DFT results

SnCdF<sub>6</sub> (P2<sub>1</sub>/c), non-spin-polarized by r2SCAN+rVV10 => volume 14.8 Å³ per atom; vs measured: SnCdF6 (R-3): volume 15.06 Å³/atom (diffraction)
Sn<sub>2</sub>TiO<sub>6</sub> (P4<sub>2</sub>/mnm) by r2SCAN => volume 11.5 Å³ per atom